First-principles data

When intermetallic Pd2In (space group C2/m, No. 12) is calculated with PET-OMat-S (machine-learned potential), the incompressibility is 127 GPa.
We ran MACE-MPA-0 (machine-learned potential) on Co3P2O8 (space group P-1) and found that its incompressibility is 70 GPa. Experiment gives Co3P2O8 (farringtonite-type monoclinic, P21/c) a bulk modulus of 75 GPa (300 K, high-pressure powder XRD).
When intermetallic Ir7Co (space group Fm-3m, No. 225) is calculated with PBEsol, the incompressibility is 352 GPa.
We ran PBEsol on Lu3O (space group P6322) and found that its incompressibility is 79 GPa.
When intermetallic MoCr8 (space group I4/mmm, No. 139) is calculated with PET-OMat-S (machine-learned potential), the incompressibility is 207 GPa.
When intermetallic FeRhCu (space group P4/nmm, No. 129) is calculated with MACE-MPA-0 (machine-learned potential), the incompressibility is 149 GPa.
When intermetallic Hf8Ru3Zn (space group P4/mmm, No. 123) is calculated with r2SCAN, the incompressibility is 145 GPa.
We ran PET-OMAD-S (machine-learned potential) on intermetallic Ti2VMo2 (space group R-3m, No. 166) and found that its incompressibility is 166 GPa.
When intermetallic Fe2PtGa3 (space group P4/mmm, No. 123) is calculated with SevenNet-0 (machine-learned potential), the incompressibility is 113 GPa.
We ran r2SCAN on intermetallic RuCoNi (space group P3m1, No. 156) and found that its incompressibility is 244 GPa.
We ran PBEsol on intermetallic NbCo2Al3 (space group P4/mmm, No. 123) and found that its incompressibility is 177 GPa.
We ran PET-OMat-S (machine-learned potential) on Mo2VTe4 (space group P-1) and found that its incompressibility is 45 GPa.
When scheelite-type PbWO4 (space group I4_1/a, No. 88) is calculated with PBEsol, the incompressibility is 75 GPa. Experiment gives it a bulk modulus of 64 GPa (scheelite, 298 K, isothermal, K' fixed at 4, high-pressure X-ray diffraction).
When the lanthanum rhodium gallium silicide LaRhGa4Si2 (space group P4/mmm, No. 123) (with the lattice vectors of LaRhAl4Si2) is calculated with PET-MAD-S 1.6 (machine-learned potential), the incompressibility is 92 GPa.
We ran r2SCAN on intermetallic MoFeIr2 (space group P4/mmm, No. 123) and found that its incompressibility is 340 GPa.
When the zinc scandium tin oxide ZnSc2SnO6 (space group R3, No. 146) is calculated with MACE-MPA-0 (machine-learned potential), the incompressibility is 143 GPa.
We ran PET-OMat-S (machine-learned potential) on the platinum thallium selenide PtTlSe (space group C2/m, No. 12) and found that its incompressibility is 18 GPa.
We ran PET-OMat-S (machine-learned potential) on intermetallic La2FeIr4Ga3 (space group P-4m2, No. 115) (remark: not the ground state) and found that its incompressibility is 130 GPa.
When the strontium palladium bromide SrPdBr6 (space group R-3, No. 148) is calculated with HSE06, the incompressibility is 20 GPa.
When the cadmium lanthanum manganese oxide CdLa2MnO6 (space group R-3, No. 148) is calculated with MACE-MPA-0 (machine-learned potential), the incompressibility is 129 GPa.
We ran r2SCAN+D3(BJ) on CO2-I and found that its incompressibility is 13 GPa. Experiment gives CO2 (Pa-3) a bulk modulus of 6.35 GPa (150 K, adiabatic).
We ran Stillinger-Weber (force field) on Cd3HgS2Te2 (space group Pmm2, No. 25) and found that its incompressibility is 49 GPa.
When AuAgGe4P4 (space group P2/c) is calculated with PET-OMat-S (machine-learned potential), the incompressibility is 58 GPa.
When intermetallic Co4PdFe (space group Pmm2, No. 25) is calculated with LDA, the incompressibility is 245 GPa.